Calculated properties

Q: What does DFT-PBEsol give for tetragonal Nb2VCN2 (I4/mmm, tetragonal)?
A: The bulk modulus is 264 GPa.

Q: What does r2SCAN+rVV10 give for a 2D sheet of rhombohedral TlGaGe2Te2 (R3m, rhombohedral) (1 ML) (remark: doubtful)?
A: The ionization potential is 4.65 eV.

Task: estimate the MACE-MPA-0 (machine-learned potential) result for monoclinic ordered LiTa0.5Nb0.5N2 (C2/m, monoclinic).
Answer: energy of formation -1.00 eV per atom

Q: What does SevenNet-l3i5+D3(BJ) (machine-learned potential) give for WMo3S8 (Pm) (remark: without LO-TO splitting)?
A: The top optical phonon is 458 cm⁻¹.

Q: What does WC give for the trigonal ordered Mg0.5Cd0.5Te(11-20) surface (P3m1, trigonal) (d_slab = 9.2 Å)?
A: The calculated band gap is 2.26 eV.

Q: What does MS2 give for the (11-20) surface of AlGaMgO4 (R3m) (7.9 Å film)?
A: The electron affinity is 3.14 eV.

Task: estimate the PET-OMat-S+D3(BJ) (machine-learned potential) result for the (11-20) surface of Hg4ZnTe5 (R3m) (9.1 Å film).
Answer: surface energy 0.27 J/m²

Task: estimate the DFT-PBE result for the orthorhombic WVO4(010) surface (Cmmm, orthorhombic) (d_slab = 6.9 Å).
Answer: surface energy 0.69 J/m²

Q: What does DFT (LDA) give for substitutional cadmium on the indium site (Cd_In) (site 3 of 3) in trigonal In3Ga2AlN6 (P3m1, trigonal) (1-in-9 replacement) (remark: doubtful: it includes the strain energy of another functional's geometry)?
A: The substitution energy is 2.24 eV.

Q: What does DFT (LDA) give for the orthorhombic VTaO4(100) surface (Cmmm, orthorhombic) (d_slab = 6.6 Å) (remark: doubtful: it includes the strain energy of another functional's geometry)?
A: The surface energy is 1.24 J/m².

Q: What does DFT-r2SCAN give for the MnP-type PdGe(010) surface (Pnma, orthorhombic) (d_slab = 7.1 Å)?
A: The surface energy is 1.23 J/m².

Q: What does DFT-PBEsol give for a neutral Cu vacancy (site 2 of 2) in Cu2CdSiSe4 (I-4) (32-atom cell)?
A: The mean outward shift of the defect site's first shell of neighbours is -0.141 Å and the largest shift of a host atom is 0.163 Å.

Q: What does DFT-r2SCAN give for BaFeO3 (Pm-3m)?
A: The volume is 12.2 Å³ per atom.
Experimentally, BaFeO3 (R3m) has a volume of 13.08 Å³/atom (293 K, diffraction).

Q: What does DFT-PBEsol give for the orthorhombic ordered NiGe0.5Si0.5(010) surface (Pmc2_1, orthorhombic) (d_slab = 5.8 Å)?
A: The calculated band gap is 0.00 eV.

Task: estimate the MACE-MPA-0 (machine-learned potential) result for the neutral phosphorus vacancy (V_P) (site 2 of 5) in a sheet of Ge5SiAsP5 (vs. pure elements, 36 atoms/cell).
Answer: defect formation energy 1.87 eV

Q: What does MS2 give for Sr2ZrRuO6 (I4/m)?
A: The density of states within about 0.4 eV of the Fermi level is 0.251 states/eV per atom, the spin polarisation near the Fermi level is -97.37 % and the largest spin moment on one atom is 1.417 μB.

Task: estimate the DFT-PBEsol result for the monoclinic Ni3Sn4(001) surface (C2/m, monoclinic) (d_slab = 10.0 Å).
Answer: density of states within about 0.2 eV of the Fermi level 0.577 states/eV per atom

Q: What does SevenNet-l3i5 (machine-learned potential) give for Te substituting for P in CsMn2P2 (I4/mmm) (1 in 10)?
A: The substitution energy is 0.67 eV.

Task: estimate the DFT-PBE result for Sr2HfTiO6 (I4/m) (remark: doubtful).
Answer: mean electron mass 0.82 electron masses

Task: estimate the DFT-PBEsol result for InGaAl2Se6 (P1).
Answer: calculated band gap 1.27 eV

Task: estimate the MACE-MPA-0 (machine-learned potential) result for the (10-10) facet of moncheite (PtTe2) (d_slab = 10.5 Å).
Answer: surface energy 0.49 J/m²

Task: estimate the DFT-r2SCAN result for C substituting for N (next to 4 Hf and 2 Zr) in HfZrN (Cmmm) (1 in 8).
Answer: density of states within about 0.4 eV of the Fermi level 0.430 states/eV per atom

Task: estimate the LAK result for Si substituting for Sn in α-Sn (Fd-3m) (1 in 32) (remark: doubtful).
Answer: density of states within about 0.4 eV of the Fermi level 0.044 states/eV per atom

Q: What does DFT-r2SCAN give for the cubic Ni(001) surface (Fm-3m, cubic) (d_slab = 10.6 Å) (remark: doubtful)?
A: The net moment is 0.77 μB per atom.

Task: estimate the DFT-PBEsol result for rhombohedral GeSe.
Answer: calculated band gap 0.25 eV
When GeSe (orthorhombic, Pnma) is measured, the band gap is 1.16 eV.

Q: What does DFT-PBE give for CuPt-ordered In0.5Ga0.5Sb (remark: doubtful)?
A: The density of states within about 0.2 eV of the Fermi level is 0.017 states/eV per atom.

Q: What does HSE06@PBE give for a sheet of Mo2S3Se (P21/m) (2 layers)?
A: The electron affinity is 3.57 eV.

Q: What does HSE06@PBE give for a 2D sheet of rhombohedral InSe (1 ML)?
A: The calculated band gap is 2.32 eV.
Measurements on InSe (R3m) find a band gap of 1.39 eV (nanostructure, 7 layers, 300 K, Photoluminescence).

Q: What does r2SCAN+rVV10 give for the B2 BeNi(110) surface (d_slab = 3.7 Å)?
A: The work function is 5.07 eV.

Task: estimate the HSE06@PBE result for the rhombohedral ordered Ge0.25Si0.75(11-20) surface (R3m, rhombohedral) (hydrogen-terminated film, 11.6 Å thick).
Answer: electron affinity 3.37 eV

Task: estimate the DFT-PBE result for rhombohedral PdCoOSe (R3m, rhombohedral) (remark: without LO-TO splitting).
Answer: top optical phonon 555 cm⁻¹

Task: estimate the DFT-PBE result for TaNbVCN2 (Pm) (remark: doubtful: it includes the strain energy of another functional's geometry).
Answer: energy of formation -0.72 eV per atom